Calculated properties

[r2SCAN meta-GGA] LiNbO3-type manganese titanate, (0001)-plane biaxial strain: +1.5%: a = 5.252 Å, cell parameter along the c axis = 13.63 Å, density = 4.615 g/cm^3, average distance from each atom to its closest neighbor = 1.926 Å, smallest first-neighbour distance of titanium = 1.877 Å, d_max from Ti to its first coordination shell = 1.877 Å [measured: unstrained MnTiO3 (LiNbO3 structure (MnTiO3 II), R3c): a = 5.205, c = 13.7 Å; unstrained MnTiO3 (LiNbO3 structure (MnTiO3-II), R3c): density = 4.68 g/cm³]
[DFT (PBE)] w-boron nitride in P6₃mc, no. 186, (0001)-plane biaxial strain: +1.2%: a = 2.584 Å, cell parameter along the c axis = 4.217 Å, density = 3.381 g/cm^3, average distance from each atom to its closest neighbor = 1.580 Å, smallest first-neighbour distance of nitrogen = 1.580 Å, d_max from N to its first coordination shell = 1.582 Å [measured: unstrained BN (wurtzite (B4), P63mc): a = 2.55, c = 4.215 Å (X-ray powder diffraction); unstrained BN (wurtzite, P63mc): density = 3.48 g/cm³ (300 K)]
[DFT (PBEsol)] cubic Al2 Bi1 Lu1 O6 in Fm3̄m, no. 225, pressurized to 3 GPa: a = 7.365 Å, density = 8.877 g/cm^3, average distance from each atom to its closest neighbor = 1.994 Å, smallest first-neighbour distance of aluminum = 1.841 Å, d_max from Al to its first coordination shell = 1.841 Å, change in cell volume = -1.357 %
[r2SCAN meta-GGA] wurtzite aluminum nitride: a = 3.105 Å, cell parameter along the c axis = 4.975 Å, density = 3.277 g/cm^3, average distance from each atom to its closest neighbor = 1.887 Å, smallest first-neighbour distance of aluminum = 1.887 Å, d_max from Al to its first coordination shell = 1.899 Å [measured: a = 3.11, c = 4.98 Å (wurtzite, 300 K), density = 3.3 g/cm³ (wurtzite, 298 K)]
[DFT (PBEsol)] orthorhombic In1 N2 Sc1 in Cmmm, no. 65: a = 6.467 Å, cell length b = 12.89 Å, cell parameter along the c axis = 4.569 Å, density = 6.548 g/cm^3, average distance from each atom to its closest neighbor = 2.254 Å
[PBE+D3(BJ)] In2SeS in P63mc: a = 3.955 Å, cell parameter along the c axis = 16.49 Å, density = 5.064 g/cm^3, average distance from each atom to its closest neighbor = 2.598 Å, smallest first-neighbour distance of sulfur = 2.554 Å, d_max from S to its first coordination shell = 2.554 Å
[DFT (PBE)] HgMgS2 in P3m1, -2% uniaxial strain along [0001]: a = 4.172 Å, cell parameter along the c axis = 6.574 Å, density = 4.843 g/cm^3, average distance from each atom to its closest neighbor = 2.497 Å, smallest first-neighbour distance of magnesium = 2.463 Å, d_max from Mg to its first coordination shell = 2.492 Å
[DFT (PBE)] tetragonal Al1 Hf2 O8 V1 in I4̄, no. 82: a = 4.907 Å, cell parameter along the c axis = 10.48 Å, density = 7.407 g/cm^3, average distance from each atom to its closest neighbor = 1.847 Å, smallest first-neighbour distance of vanadium = 1.750 Å, d_max from V to its first coordination shell = 1.750 Å
[r2SCAN meta-GGA] tetragonal Hg2 Pt1 in P4/mmm, no. 123, +3% axial strain in the [110] direction: a = 4.810 Å, cell parameter along the c axis = 2.946 Å, density = 14.55 g/cm^3, average distance from each atom to its closest neighbor = 2.820 Å, smallest first-neighbour distance of platinum = 2.820 Å, d_max from Pt to its first coordination shell = 2.946 Å [measured: unstrained Hg2 Pt1 (P4/mmm): a = 4.68, c = 2.91 Å; unstrained Hg2 Pt1 (Hg2 Pt1 type, tetragonal, P4/mmm): density = 15.6 g/cm³ (calculated from lattice parameters)]
[r2SCAN meta-GGA] cubic perovskite barium germanate: a = 3.921 Å, density = 7.108 g/cm^3, average distance from each atom to its closest neighbor = 2.123 Å, smallest first-neighbour distance of germanium = 1.960 Å, d_max from Ge to its first coordination shell = 1.960 Å [measured: BaGeO3 (hexagonal): density = 4.73 g/cm³]
[DFT (PBE)] CuPt-ordered InGaAs2 in R3m, -1.5% biaxial strain in the (0001) plane: a = 4.160 Å, cell parameter along the c axis = 20.90 Å, density = 5.318 g/cm^3, average distance from each atom to its closest neighbor = 2.525 Å, smallest first-neighbour distance of indium = 2.608 Å, d_max from In to its first coordination shell = 2.673 Å
[DFT (PBE)] Pt2Mo-type VNi2 in Immm, at 3 GPa: a = 2.522 Å, cell length b = 3.550 Å, cell parameter along the c axis = 7.577 Å, density = 8.242 g/cm^3, average distance from each atom to its closest neighbor = 2.511 Å, smallest first-neighbour distance of nickel = 2.508 Å [measured: VNi2 (Immm): a = 2.559, b = 3.549, c = 7.641 Å (diffraction, on the paper's own axes)]